Relaxed structures from a DFT study of Mo on Zn's site in ZnS (F-43m)

They can include metastable forms and reference structures, such as a clean host or a free molecule. Learned potentials proposed many of the starting structures, and made any amorphous part.

A periodic cell (MoS27Zn26, charge +4), relaxed in r2SCAN:
54
Lattice="-8.0852 0 8.0852 0 8.0852 8.0852 -8.0852 8.0852 0" pbc="T T T"
Zn -2.838 2.84 0.147
Zn -5.292 5.296 0.119
Zn -5.383 2.704 2.701
Zn -2.704 5.381 2.706
Zn -2.802 0.125 2.804
Zn -0.14 2.829 2.827
Zn -7.966 5.29 2.799
Zn -5.269 7.955 2.816
S -4.041 4.032 4.045
S -6.745 6.743 4.071
S -9.415 9.414 4.069
Zn -5.279 0.126 5.279
Zn -7.943 2.829 5.258
Zn -0.119 5.292 5.288
Zn -2.831 7.948 5.254
Zn -2.698 2.704 5.386
Zn -10.755 5.428 5.416
Zn -5.379 5.382 5.382
Zn -8.079 8.084 5.439
Zn -5.425 10.764 5.421
S -9.428 6.742 6.742
S -4.067 6.747 6.749
S -6.742 9.43 6.742
S -6.753 4.065 6.754
S -12.099 9.413 6.753
S -9.419 12.1 6.751
Zn -5.258 2.827 7.944
Zn -2.795 5.293 7.967
Zn -8.085 5.447 8.084
Zn -10.731 8.085 8.091
Zn -5.44 8.087 8.079
Zn -8.085 10.74 8.087
Mo -8.075 16.119 8.096
S -14.908 9.359 9.338
S -9.416 4.065 9.416
S -12.099 6.744 9.426
S -6.741 6.742 9.429
S -9.429 9.429 9.429
S -4.066 9.413 9.417
S -6.747 12.099 9.424
S -9.403 14.875 9.393
S -12.125 12.131 9.46
Zn -8.091 8.087 10.73
Zn -10.749 10.763 10.747
Zn -5.416 5.427 10.753
S -9.422 6.746 12.102
S -6.752 9.414 12.101
S -12.131 9.478 12.126
S -14.794 12.133 12.13
S -9.462 12.13 12.127
S -12.127 14.803 12.127
S -12.133 12.135 14.793
S -9.325 9.341 14.933
S -14.856 14.873 14.858

A periodic cell (MoS27Zn26, charge +2, atomic moments summing to 1.7 μB), relaxed in r2SCAN with forces of up to 0.29 eV/Å left:
54
Lattice="-8.0852 0 8.0852 0 8.0852 8.0852 -8.0852 8.0852 0" pbc="T T T"
Zn -2.749 2.756 0.071
Zn -5.324 5.332 0.059
Zn -5.385 2.708 2.7
Zn -2.7 5.392 2.699
Zn -2.759 0.075 2.757
Zn -0.068 2.757 2.751
Zn -8.028 5.332 2.761
Zn -5.331 8.032 2.754
S -4.042 4.044 4.044
S -6.74 6.741 4.051
S -9.427 9.427 4.056
Zn -5.326 0.077 5.325
Zn -8.018 2.754 5.337
Zn -0.058 5.333 5.325
Zn -2.752 8.031 5.333
Zn -2.699 2.707 5.385
Zn -10.76 5.412 5.41
Zn -5.387 5.392 5.385
Zn -8.082 8.092 5.411
Zn -5.407 10.768 5.407
S -6.743 4.056 6.742
S -9.429 6.745 6.741
S -4.051 6.741 6.74
S -12.112 9.428 6.743
S -6.742 9.432 6.744
S -9.429 12.121 6.741
Zn -5.335 2.757 8.014
Zn -2.761 5.334 8.025
Zn -8.086 5.425 8.084
Zn -10.759 8.092 8.089
Zn -5.413 8.091 8.081
Zn -8.085 10.772 8.085
Mo -8.077 16.124 8.092
S -9.425 4.057 9.429
S -12.119 6.741 9.431
S -6.741 6.745 9.431
S -14.836 9.428 9.416
S -9.427 9.432 9.428
S -4.057 9.428 9.428
S -6.74 12.12 9.431
S -12.133 12.118 9.45
S -9.454 14.813 9.45
Zn -5.409 5.414 10.76
Zn -8.09 8.092 10.758
Zn -10.763 10.768 10.763
S -9.429 6.741 12.12
S -6.743 9.429 12.114
S -12.126 9.455 12.13
S -14.803 12.12 12.122
S -9.45 12.117 12.136
S -12.126 14.806 12.13
S -9.411 9.418 14.85
S -12.12 12.117 14.806
S -14.8 14.812 14.804

A periodic cell (MoS27Zn26), relaxed in r2SCAN:
54
Lattice="-8.0852 0 8.0852 0 8.0852 8.0852 -8.0852 8.0852 0" pbc="T T T"
Mo -8.08 8.081 0.002
Zn -8.087 5.386 2.704
S -4.042 4.036 4.044
S -6.735 6.734 4.044
S -9.433 9.429 4.04
Zn -8.088 2.709 5.383
Zn -2.693 2.698 5.392
Zn -10.78 5.4 5.39
Zn -5.388 5.394 5.391
Zn -8.087 8.091 5.387
Zn -5.394 10.787 5.393
S -6.736 4.04 6.737
S -9.432 6.735 6.738
S -4.04 6.737 6.738
S -12.13 9.429 6.737
S -6.736 9.429 6.738
S -9.43 12.128 6.74
Zn -10.788 2.708 8.082
Zn -5.382 2.708 8.088
Zn -13.466 5.386 8.084
Zn -8.086 5.392 8.085
Zn -2.704 5.386 8.087
Zn -10.783 8.091 8.084
Zn -5.388 8.091 8.087
Zn -8.085 10.786 8.086
S -9.433 4.04 9.435
S -12.127 6.735 9.436
S -6.737 6.734 9.434
S -14.809 9.44 9.447
S -9.432 9.429 9.435
S -4.036 9.428 9.433
S -12.129 12.126 9.436
S -6.737 12.127 9.434
S -9.431 14.81 9.431
Zn -8.083 2.707 10.788
Zn -10.781 5.393 10.781
Zn -5.39 5.401 10.78
Zn -13.461 8.088 10.795
Zn -8.083 8.091 10.783
Zn -10.777 10.788 10.777
Zn -5.391 10.781 10.778
Zn -10.781 16.164 10.781
S -9.434 6.736 12.129
S -6.736 9.431 12.133
S -12.128 9.452 12.127
S -14.817 12.126 12.126
S -9.437 12.127 12.13
S -12.127 14.831 12.13
Zn -8.083 5.385 13.465
Zn -10.796 8.09 13.459
Zn -13.474 16.165 13.475
S -9.445 9.438 14.811
S -12.126 12.127 14.819
S -14.822 14.808 14.823

A periodic cell (MoS27Zn26, atomic moments summing to 1.6 μB), relaxed in r2SCAN with forces of up to 0.12 eV/Å left:
54
Lattice="-8.0852 0 8.0852 0 8.0852 8.0852 -8.0852 8.0852 0" pbc="T T T"
Zn -5.409 5.409 0.003
Zn -5.386 2.689 2.699
Zn -8.076 5.41 2.682
Zn -8.068 10.787 2.721
Zn -5.338 8.034 2.751
S -4.039 4.035 4.045
S -9.426 9.426 4.046
S -6.731 6.712 4.065
Zn -2.753 8.03 5.33
Zn -10.781 5.399 5.39
Zn -5.405 5.357 5.413
Zn -0.002 5.404 5.405
Zn -8.079 8.089 5.393
Zn -10.781 10.778 5.393
S -9.431 6.734 6.741
S -4.055 6.712 6.74
S -12.129 9.426 6.745
S -6.732 9.434 6.74
S -9.43 12.12 6.738
S -6.754 3.997 6.758
Mo -8.1 0.177 8.071
Zn -8.086 5.39 8.085
Zn -10.782 8.088 8.091
Zn -5.388 8.088 8.083
Zn -13.45 10.789 8.111
Zn -8.082 10.789 8.089
Zn -10.76 13.491 8.086
S -9.414 3.998 9.416
S -12.112 6.712 9.438
S -6.736 6.731 9.432
S -9.432 9.432 9.436
S -4.034 9.427 9.429
S -12.109 12.146 9.435
S -6.729 12.121 9.441
S -9.409 14.849 9.415
S -14.714 9.426 9.543
Zn -10.761 5.36 10.762
Zn -5.389 5.398 10.782
Zn -8.087 8.088 10.779
Zn -10.781 10.786 10.782
Zn -10.774 16.161 10.779
S -9.43 6.712 12.113
S -12.13 9.442 12.125
S -6.74 9.424 12.133
S -14.822 12.143 12.143
S -9.435 12.152 12.106
S -12.125 14.829 12.128
Zn -8.102 10.799 13.438
Zn -13.474 10.786 13.473
Zn -13.475 16.16 13.479
S -9.563 9.458 14.687
S -12.15 12.151 14.82
S -14.842 14.85 14.845
Zn -10.813 10.799 16.146

A periodic cell (MoS27Zn26, atomic moments summing to 3.2 μB), relaxed in r2SCAN:
54
Lattice="-8.0852 0 8.0852 0 8.0852 8.0852 -8.0852 8.0852 0" pbc="T T T"
Zn -5.387 5.373 0.018
Mo -8.081 8.085 0.004
Zn -8.047 5.361 2.716
Zn -2.706 5.4 2.695
S -4.042 4.029 4.044
S -6.726 6.735 4.043
S -9.429 9.422 4.036
Zn -8.076 2.743 5.365
Zn -10.782 5.396 5.389
Zn -5.38 5.4 5.39
Zn -0.04 5.361 5.369
Zn -8.082 8.086 5.388
Zn -10.793 10.759 5.388
S -6.732 4.055 6.737
S -9.435 6.737 6.736
S -4.027 6.737 6.736
S -12.146 9.419 6.747
S -6.732 9.425 6.736
S -9.442 12.096 6.733
Zn -10.793 2.736 8.083
Zn -5.376 2.736 8.087
Zn -8.085 5.403 8.085
Zn -2.698 5.374 8.066
Zn -10.786 8.085 8.089
Zn -5.385 8.086 8.082
Zn -8.085 10.774 8.085
S -9.436 4.056 9.436
S -12.142 6.736 9.436
S -6.733 6.738 9.437
S -9.437 9.425 9.436
S -4.022 9.419 9.425
S -12.117 12.138 9.437
S -6.726 12.097 9.438
S -14.754 9.537 9.52
S -9.435 14.728 9.463
Zn -8.095 2.744 10.806
Zn -5.389 5.396 10.781
Zn -13.47 8.101 10.79
Zn -8.089 8.087 10.782
Zn -10.783 10.784 10.782
Zn -5.378 10.76 10.781
Zn -10.768 16.159 10.772
S -9.442 6.736 12.129
S -12.126 9.441 12.13
S -6.739 9.422 12.137
S -14.817 12.138 12.137
S -9.438 12.137 12.12
S -12.126 14.834 12.129
Zn -10.783 8.102 13.467
Zn -13.473 10.785 13.473
Zn -13.488 16.159 13.483
S -9.497 9.535 14.74
S -12.136 12.137 14.819
S -14.819 14.727 14.793

A periodic cell (MoS27Zn26, charge -2, atomic moments summing to 3.2 μB), relaxed in r2SCAN with forces of up to 0.11 eV/Å left:
54
Lattice="-8.0852 0 8.0852 0 8.0852 8.0852 -8.0852 8.0852 0" pbc="T T T"
Zn -2.688 2.702 0.028
Zn -5.388 2.704 2.695
Zn -10.722 8.056 2.681
Zn -5.352 8.064 2.773
Zn -8.09 10.791 2.766
S -4.029 4.051 4.048
S -6.736 6.716 4.06
S -9.445 9.433 4.085
Zn -2.748 8.062 5.349
Zn -5.357 5.436 5.408
Zn -8.077 8.085 5.397
Zn -10.765 10.809 5.425
Zn -7.995 2.611 5.513
S -6.723 4.177 6.72
S -12.087 9.397 6.672
S -6.722 9.436 6.749
S -9.438 6.738 6.755
S -4.008 6.732 6.77
S -9.425 12.155 6.765
Zn -6.1 2.026 7.45
Mo -8.001 0.421 8.067
Zn -8.064 5.419 8.107
Zn -10.796 8.114 8.087
Zn -5.37 8.087 8.096
Zn -8.086 10.795 8.094
Zn -10.789 13.465 8.213
S -12.125 6.736 9.445
S -9.44 9.443 9.444
S -12.173 12.066 9.357
S -6.727 12.14 9.438
S -9.385 14.835 9.429
S -9.412 4.048 9.454
S -6.711 6.739 9.465
S -4.028 9.428 9.462
S -14.665 9.549 9.746
Zn -13.398 13.4 10.736
Zn -10.764 5.4 10.775
Zn -8.083 8.101 10.778
Zn -10.821 10.884 10.758
Zn -8.124 13.483 10.787
S -9.423 6.733 12.132
S -6.697 9.406 12.1
S -12.109 9.467 12.138
S -12.083 14.782 12.096
S -9.376 12.081 12.155
S -14.814 12.167 12.163
Zn -13.445 16.101 13.447
Zn -13.456 10.811 13.477
Zn -10.742 13.444 13.455
Zn -16.141 13.504 13.515
S -9.65 9.515 14.681
S -12.119 12.149 14.849
S -14.797 14.809 14.804
Zn -13.494 13.509 16.147

A periodic cell (MoS27Zn26, charge -4, atomic moments summing to 1.7 μB), relaxed in r2SCAN with forces of up to 0.13 eV/Å left:
54
Lattice="-8.0852 0 8.0852 0 8.0852 8.0852 -8.0852 8.0852 0" pbc="T T T"
Zn -1.851 2.046 0.644
Zn -5.35 8.051 2.757
S -4.071 4.091 4.037
S -6.786 6.737 4.029
S -9.467 9.471 4.094
Zn -2.797 8.014 5.26
Zn -2.729 2.747 5.412
Zn -5.435 5.459 5.403
Zn -8.092 8.119 5.388
Zn -7.732 2.159 5.912
S -6.744 4.225 6.733
S -4.054 6.74 6.74
S -9.464 6.771 6.716
S -12.127 9.411 6.679
S -6.723 9.474 6.724
S -9.447 12.176 6.74
Zn -6.074 2.07 7.638
Mo -8.149 0.456 7.99
Zn -8.074 5.48 8.075
Zn -10.803 8.125 8.066
Zn -5.346 8.15 8.089
Zn -8.09 10.824 8.082
Zn -10.821 13.488 8.191
S -12.203 12.077 9.345
S -12.158 6.751 9.398
S -6.703 6.791 9.443
S -9.458 9.47 9.43
S -6.752 12.192 9.407
S -9.409 14.869 9.36
S -9.385 4.218 9.498
S -4.06 9.465 9.477
S -14.75 9.415 9.713
Zn -5.42 10.827 10.741
Zn -13.417 13.441 10.729
Zn -10.734 16.156 10.729
Zn -8.098 2.72 10.782
Zn -10.81 5.446 10.752
Zn -8.092 8.13 10.768
Zn -10.815 10.947 10.788
Zn -8.225 13.496 10.759
S -9.424 6.728 12.095
S -6.684 9.41 12.07
S -12.158 9.493 12.085
S -9.366 12.088 12.146
S -14.81 12.168 12.146
S -12.066 14.782 12.093
Zn -13.448 16.069 13.417
Zn -13.385 10.889 13.507
Zn -10.767 13.362 13.455
Zn -16.12 13.53 13.503
S -9.79 9.507 14.503
S -14.85 14.883 14.819
S -12.058 12.12 14.891
Zn -13.479 13.492 16.017

A periodic cell (MoS27Zn26, charge -3, atomic moments summing to 2.5 μB), relaxed in r2SCAN:
54
Lattice="-8.0852 0 8.0852 0 8.0852 8.0852 -8.0852 8.0852 0" pbc="T T T"
Zn -1.978 2.049 0.643
Zn -10.728 8.046 2.688
Zn -5.377 8.09 2.714
S -4.068 4.084 4.04
S -6.761 6.756 4.03
S -9.454 9.461 4.096
Zn -2.797 8.027 5.247
Zn -2.727 2.744 5.411
Zn -5.404 5.476 5.396
Zn -8.078 8.114 5.405
Zn -7.85 2.366 5.697
S -6.74 4.23 6.726
S -4.025 6.743 6.746
S -9.451 6.769 6.739
S -12.142 9.407 6.67
S -6.709 9.459 6.742
S -9.444 12.162 6.745
Zn -6.11 2.087 7.516
Mo -8.189 0.517 7.936
Zn -8.086 5.464 8.103
Zn -10.815 8.124 8.072
Zn -5.354 8.118 8.095
Zn -8.086 10.806 8.083
Zn -10.803 13.478 8.196
S -12.167 6.754 9.406
S -9.455 9.459 9.426
S -12.172 12.074 9.359
S -6.749 12.179 9.409
S -9.392 14.85 9.392
S -9.389 4.164 9.51
S -6.7 6.762 9.457
S -4.073 9.417 9.517
S -14.764 9.491 9.67
Zn -10.816 5.435 10.749
Zn -5.417 10.83 10.747
Zn -13.395 13.424 10.737
Zn -8.1 8.11 10.755
Zn -16.156 10.843 10.849
Zn -10.792 10.926 10.787
Zn -8.171 13.49 10.784
S -9.432 6.721 12.097
S -6.683 9.393 12.056
S -12.165 9.486 12.075
S -12.052 14.75 12.122
S -9.335 12.075 12.169
S -14.786 12.175 12.18
Zn -13.447 16.077 13.403
Zn -13.375 10.874 13.529
Zn -10.746 13.351 13.502
Zn -16.143 13.52 13.504
S -9.801 9.569 14.48
S -14.834 14.859 14.811
S -12.05 12.102 14.92
Zn -13.471 13.477 16.041

A periodic cell (MoS27Zn26, charge -1, atomic moments summing to 0.7 μB), relaxed in r2SCAN:
54
Lattice="-8.0852 0 8.0852 0 8.0852 8.0852 -8.0852 8.0852 0" pbc="T T T"
Zn -5.372 8.078 2.717
S -4.039 4.025 4.045
S -9.431 9.425 4.042
S -6.729 6.719 4.055
Zn -5.399 5.371 5.406
Zn -8.083 8.085 5.383
Zn -2.725 8.055 5.356
Zn -10.774 10.775 5.399
S -6.737 4.005 6.749
S -9.429 6.726 6.742
S -4.046 6.716 6.741
S -12.131 9.423 6.74
S -6.731 9.428 6.739
S -9.428 12.127 6.741
Mo -8.132 0.15 8.043
Zn -8.084 5.372 8.086
Zn -10.789 8.085 8.088
Zn -5.378 8.087 8.087
Zn -13.464 10.764 8.135
Zn -8.082 10.794 8.088
Zn -10.746 13.504 8.117
S -9.421 4.005 9.433
S -12.12 6.72 9.44
S -6.735 6.726 9.434
S -9.432 9.428 9.438
S -4.029 9.421 9.439
S -12.114 12.139 9.435
S -6.733 12.127 9.437
S -9.379 14.849 9.394
S -14.764 9.42 9.495
Zn -10.766 5.372 10.768
Zn -8.083 8.087 10.789
Zn -16.123 10.766 10.795
Zn -10.784 10.788 10.788
Zn -5.393 10.772 10.775
Zn -13.464 13.48 10.791
Zn -8.104 13.507 10.755
Zn -10.742 16.125 10.755
S -9.429 6.715 12.12
S -12.129 9.442 12.127
S -6.731 9.422 12.137
S -14.818 12.139 12.142
S -9.437 12.148 12.111
S -12.125 14.846 12.13
Zn -8.109 10.791 13.447
Zn -13.467 10.789 13.472
Zn -16.139 13.505 13.507
Zn -10.788 13.479 13.468
Zn -13.503 16.126 13.511
S -9.549 9.489 14.701
S -12.145 12.149 14.821
S -14.867 14.853 14.875
Zn -10.805 10.79 16.143
Zn -13.505 13.509 16.149

A periodic cell (MoS27Zn26, charge -1, atomic moments summing to 2.3 μB), relaxed in r2SCAN with forces of up to 0.22 eV/Å left:
54
Lattice="-8.0852 0 8.0852 0 8.0852 8.0852 -8.0852 8.0852 0" pbc="T T T"
Zn -0.001 2.719 2.719
Zn -2.698 5.39 2.693
Zn -5.367 8.077 2.724
S -4.041 4.021 4.043
S -6.735 6.718 4.044
S -9.435 9.412 4.027
Zn -5.386 5.389 5.393
Zn -8.083 8.086 5.379
Zn -10.789 10.743 5.385
Zn -8.081 13.472 5.419
S -6.736 4.04 6.737
S -9.432 6.734 6.738
S -4.03 6.72 6.738
S -12.147 9.41 6.734
S -6.73 9.419 6.737
S -9.441 12.087 6.727
Mo -8.074 0.212 8.096
Zn -8.086 5.391 8.085
Zn -10.797 8.084 8.086
Zn -5.372 8.084 8.083
Zn -13.453 10.803 8.089
Zn -8.086 10.777 8.085
Zn -10.74 13.471 8.096
Zn -5.433 13.474 8.073
S -9.435 4.04 9.434
S -12.137 6.719 9.433
S -6.736 6.736 9.432
S -9.438 9.418 9.436
S -4.022 9.412 9.437
S -12.108 12.148 9.439
S -6.729 12.088 9.443
S -9.378 14.798 9.384
S -14.686 9.55 9.576
Zn -8.09 13.475 10.747
Zn -10.734 16.092 10.738
Zn -8.088 8.085 10.792
Zn -5.383 10.745 10.785
Zn -10.782 10.79 10.784
Zn -13.47 13.479 10.784
S -9.435 6.72 12.13
S -6.735 9.413 12.143
S -12.125 9.45 12.13
S -14.816 12.149 12.145
S -9.437 12.15 12.11
S -12.127 14.83 12.129
Zn -10.798 8.082 13.452
Zn -13.473 10.79 13.472
Zn -8.087 10.803 13.452
Zn -10.786 13.477 13.47
Zn -13.524 16.091 13.515
S -9.556 9.544 14.694
S -12.147 12.149 14.818
S -14.88 14.796 14.868
Zn -10.802 10.802 16.164

A periodic cell (MoS27Zn26, charge +1, atomic moments summing to 0.9 μB), relaxed in r2SCAN:
54
Lattice="-8.0852 0 8.0852 0 8.0852 8.0852 -8.0852 8.0852 0" pbc="T T T"
Zn -2.714 2.727 0.035
Zn -5.347 5.36 0.028
Zn -2.728 0.04 2.73
Zn -5.388 2.699 2.697
Zn -0.034 2.732 2.722
Zn -8.06 5.362 2.734
Zn -2.699 5.397 2.702
Zn -5.363 8.068 2.723
S -4.042 4.038 4.043
S -6.738 6.742 4.044
S -9.428 9.427 4.047
Zn -5.356 0.04 5.355
Zn -8.051 2.731 5.365
Zn -2.696 2.7 5.389
Zn -10.771 5.4 5.4
Zn -5.385 5.397 5.384
Zn -0.024 5.365 5.353
Zn -8.085 8.091 5.4
Zn -2.723 8.067 5.361
Zn -5.399 10.777 5.401
S -6.736 4.055 6.734
S -9.432 6.737 6.739
S -4.045 6.743 6.736
S -12.124 9.427 6.741
S -6.739 9.43 6.741
S -9.432 12.124 6.738
Zn -5.37 2.73 8.051
Zn -8.086 5.406 8.085
Zn -2.735 5.364 8.059
Zn -10.773 8.091 8.085
Zn -5.399 8.091 8.084
Zn -8.086 10.781 8.085
Mo -8.08 16.131 8.088
S -9.433 4.055 9.437
S -12.124 6.742 9.436
S -6.738 6.737 9.432
S -14.839 9.447 9.414
S -9.43 9.43 9.43
S -4.045 9.427 9.431
S -12.133 12.119 9.438
S -6.736 12.122 9.435
S -9.446 14.803 9.44
Zn -5.401 5.401 10.769
Zn -8.086 8.091 10.77
Zn -10.772 10.778 10.768
S -9.43 6.743 12.128
S -12.127 9.447 12.128
S -6.741 9.427 12.126
S -14.814 12.12 12.127
S -9.441 12.118 12.131
S -12.127 14.813 12.128
S -9.413 9.44 14.845
S -12.12 12.116 14.818
S -14.805 14.802 14.819

A periodic cell (MoS27Zn26, charge +3, atomic moments summing to 0.9 μB), relaxed in r2SCAN with forces of up to 0.11 eV/Å left:
54
Lattice="-8.0852 0 8.0852 0 8.0852 8.0852 -8.0852 8.0852 0" pbc="T T T"
Zn -2.768 2.776 0.106
Zn -5.31 5.316 0.088
Zn -5.389 2.709 2.705
Zn -2.703 5.388 2.707
Zn -2.773 0.095 2.777
Zn -0.108 2.801 2.798
Zn -7.998 5.32 2.773
Zn -5.307 7.995 2.78
S -4.041 4.037 4.044
S -6.744 6.743 4.059
S -9.417 9.421 4.062
Zn -5.313 0.095 5.31
Zn -7.973 2.807 5.281
Zn -0.088 5.317 5.31
Zn -2.784 7.99 5.298
Zn -2.694 2.708 5.38
Zn -10.765 5.418 5.415
Zn -5.381 5.388 5.379
Zn -8.08 8.088 5.426
Zn -5.407 10.767 5.421
S -6.749 4.062 6.742
S -9.431 6.742 6.741
S -4.059 6.744 6.742
S -12.109 9.424 6.742
S -6.739 9.431 6.743
S -9.421 12.112 6.744
Zn -5.319 2.774 7.985
Zn -2.773 5.317 7.997
Zn -8.085 5.433 8.084
Zn -10.751 8.089 8.086
Zn -5.421 8.09 8.084
Zn -8.084 10.756 8.085
Mo -8.076 16.116 8.093
S -14.868 9.378 9.349
S -9.42 4.064 9.429
S -12.108 6.744 9.431
S -6.739 6.742 9.43
S -9.431 9.432 9.426
S -4.06 9.423 9.431
S -12.135 12.12 9.443
S -6.746 12.112 9.429
S -9.453 14.856 9.384
Zn -8.091 8.089 10.742
Zn -10.764 10.766 10.749
Zn -5.406 5.417 10.755
S -9.423 6.745 12.113
S -6.751 9.421 12.109
S -12.128 9.465 12.127
S -14.793 12.129 12.133
S -9.464 12.131 12.122
S -12.128 14.81 12.129
S -12.117 12.12 14.813
S -9.376 9.362 14.924
S -14.807 14.852 14.871

A periodic cell (MoS27Zn26, charge -2, atomic moments summing to 3.2 μB), relaxed in r2SCAN:
54
Lattice="-8.0852 0 8.0852 0 8.0852 8.0852 -8.0852 8.0852 0" pbc="T T T"
Zn -2.749 2.746 0.01
Zn -5.413 2.74 2.681
Zn -0.024 2.757 2.741
Zn -5.342 8.075 2.759
S -4.045 4.08 4.029
S -6.755 6.746 4.025
S -9.456 9.46 4.051
Zn -2.783 8.076 5.317
Zn -2.696 2.748 5.398
Zn -5.389 5.464 5.38
Zn -8.087 8.108 5.375
Zn -7.682 2.208 5.901
S -6.718 4.223 6.723
S -9.451 6.763 6.722
S -4.037 6.751 6.744
S -12.092 9.4 6.655
S -6.732 9.466 6.72
S -9.43 12.176 6.735
Zn -5.924 2.193 7.659
Mo -7.99 0.422 7.98
Zn -8.081 5.452 8.073
Zn -10.78 8.135 8.074
Zn -5.391 8.109 8.075
Zn -8.091 10.82 8.076
Zn -10.801 13.495 8.17
S -12.165 12.066 9.327
S -9.432 4.073 9.419
S -12.128 6.761 9.417
S -6.729 6.762 9.445
S -9.438 9.469 9.428
S -4.059 9.454 9.447
S -6.745 12.173 9.419
S -9.382 14.871 9.376
S -14.713 9.529 9.727
Zn -2.641 8.082 10.719
Zn -13.405 13.422 10.687
Zn -10.778 5.423 10.753
Zn -8.088 8.132 10.766
Zn -10.776 10.945 10.772
Zn -8.181 13.485 10.789
S -12.049 14.769 12.046
S -9.437 6.759 12.109
S -6.667 9.395 12.081
S -12.12 9.495 12.1
S -14.82 12.193 12.128
S -9.325 12.055 12.167
Zn -13.461 10.834 13.448
Zn -10.69 13.42 13.395
Zn -13.393 16.086 13.381
Zn -8.065 5.444 13.485
S -9.741 9.518 14.696
S -12.133 12.188 14.808
S -14.77 14.826 14.758
Zn -13.499 13.523 16.13

A periodic cell (MoS27Zn26, charge -2, atomic moments summing to 3.2 μB), relaxed in r2SCAN:
54
Lattice="-8.0852 0 8.0852 0 8.0852 8.0852 -8.0852 8.0852 0" pbc="T T T"
Zn -8.107 10.782 2.74
Zn -5.327 8.028 2.769
S -4.032 4.04 4.038
S -6.764 6.706 4.015
S -9.457 9.403 4.047
Zn -5.398 5.426 5.365
Zn -8.083 8.064 5.38
Zn -2.754 8.053 5.36
Zn -10.773 10.778 5.397
Zn -7.449 2.025 6.081
S -6.714 4.175 6.724
S -9.449 6.712 6.719
S -4.047 6.709 6.74
S -12.085 9.374 6.689
S -6.736 9.418 6.73
S -9.424 12.127 6.735
Zn -5.609 2.487 7.942
Mo -7.999 0.396 8.014
Zn -8.09 5.402 8.078
Zn -10.763 8.085 8.079
Zn -5.387 8.072 8.084
Zn -8.085 10.781 8.091
Zn -2.737 10.773 8.095
Zn -10.796 13.457 8.132
S -12.174 12.031 9.339
S -9.428 4.024 9.431
S -12.112 6.717 9.43
S -6.738 6.722 9.448
S -9.431 9.423 9.442
S -6.743 12.134 9.43
S -9.409 14.815 9.375
S -4.061 9.415 9.451
S -14.683 9.491 9.718
Zn -13.437 13.404 10.719
Zn -10.743 16.117 10.72
Zn -10.758 5.383 10.769
Zn -8.076 8.1 10.8
Zn -5.403 10.791 10.773
Zn -10.769 10.876 10.796
Zn -8.203 13.442 10.786
S -9.429 6.722 12.131
S -12.116 9.449 12.119
S -6.646 9.368 12.094
S -14.824 12.141 12.14
S -12.066 14.736 12.067
S -9.347 12.027 12.16
Zn -10.709 13.364 13.4
Zn -13.408 16.058 13.422
Zn -13.458 10.788 13.466
Zn -16.138 13.499 13.501
S -9.704 9.515 14.688
S -12.137 12.142 14.823
S -14.772 14.788 14.792
Zn -13.493 13.484 16.148

A periodic cell (MoS27Zn26, charge -2, atomic moments summing to 3.2 μB), relaxed in r2SCAN:
54
Lattice="-8.0852 0 8.0852 0 8.0852 8.0852 -8.0852 8.0852 0" pbc="T T T"
Zn -2.724 2.717 0.042
Zn -5.397 2.708 2.697
Zn -10.721 8.059 2.68
Zn -5.355 8.074 2.757
Zn -8.09 10.8 2.753
S -4.033 4.057 4.045
S -6.734 6.729 4.055
S -9.442 9.44 4.079
Zn -2.77 8.05 5.339
Zn -5.361 5.444 5.401
Zn -8.076 8.09 5.397
Zn -10.77 10.813 5.419
Zn -7.94 2.513 5.628
S -6.709 4.201 6.738
S -12.094 9.395 6.667
S -6.721 9.441 6.748
S -9.439 6.745 6.753
S -4.014 6.728 6.774
S -9.425 12.156 6.758
Zn -6.084 2.049 7.464
Mo -8.016 0.416 8.013
Zn -8.069 5.429 8.107
Zn -10.795 8.123 8.086
Zn -5.376 8.086 8.095
Zn -8.085 10.8 8.092
Zn -10.78 13.472 8.212
S -9.421 4.053 9.448
S -12.128 6.742 9.437
S -9.436 9.446 9.443
S -12.147 12.065 9.369
S -6.732 12.146 9.44
S -9.374 14.843 9.43
S -6.71 6.738 9.469
S -4.04 9.426 9.469
S -14.686 9.54 9.717
Zn -13.388 13.401 10.731
Zn -10.772 5.406 10.771
Zn -8.082 8.104 10.775
Zn -10.79 10.894 10.779
Zn -8.135 13.476 10.809
S -9.428 6.737 12.127
S -6.693 9.397 12.099
S -12.116 9.469 12.126
S -12.061 14.766 12.096
S -9.335 12.05 12.193
S -14.815 12.168 12.152
Zn -13.431 16.089 13.426
Zn -13.458 10.813 13.471
Zn -10.719 13.421 13.456
Zn -16.145 13.502 13.503
S -9.713 9.509 14.696
S -12.132 12.158 14.845
S -14.792 14.809 14.786
Zn -13.502 13.514 16.146

A periodic cell (MoS27Zn26, charge -2, atomic moments summing to 3.2 μB), relaxed in r2SCAN:
54
Lattice="-8.0852 0 8.0852 0 8.0852 8.0852 -8.0852 8.0852 0" pbc="T T T"
Zn -2.764 2.738 0.036
Zn -5.412 2.723 2.695
Zn -10.721 8.072 2.655
Zn -5.353 8.074 2.76
Zn -8.098 10.817 2.75
S -4.044 4.063 4.046
S -6.744 6.734 4.048
S -9.448 9.447 4.071
Zn -2.791 8.05 5.336
Zn -2.693 2.735 5.416
Zn -5.38 5.447 5.401
Zn -8.082 8.094 5.393
Zn -7.802 2.317 5.8
S -9.444 6.749 6.746
S -12.094 9.387 6.666
S -6.728 9.446 6.744
S -6.709 4.21 6.75
S -4.026 6.725 6.774
S -9.426 12.158 6.753
Zn -6.009 2.101 7.556
Mo -8.013 0.407 7.97
Zn -8.078 5.436 8.101
Zn -10.788 8.121 8.089
Zn -5.385 8.088 8.092
Zn -8.088 10.803 8.094
Zn -10.782 13.475 8.205
S -9.435 4.054 9.441
S -12.131 6.746 9.437
S -9.438 9.45 9.444
S -12.141 12.056 9.364
S -6.741 12.159 9.435
S -9.368 14.854 9.412
S -6.72 6.742 9.467
S -4.058 9.436 9.467
S -14.711 9.522 9.711
Zn -13.387 13.409 10.71
Zn -10.777 5.407 10.774
Zn -8.086 8.11 10.776
Zn -10.767 10.919 10.799
Zn -8.162 13.469 10.822
S -9.436 6.743 12.129
S -6.674 9.381 12.091
S -12.122 9.477 12.118
S -14.816 12.176 12.138
S -12.039 14.756 12.072
S -9.31 12.03 12.214
Zn -10.695 13.406 13.434
Zn -13.397 16.074 13.393
Zn -13.468 10.815 13.463
Zn -16.149 13.505 13.498
S -9.76 9.509 14.712
S -12.145 12.172 14.828
S -14.777 14.815 14.765
Zn -13.508 13.52 16.146
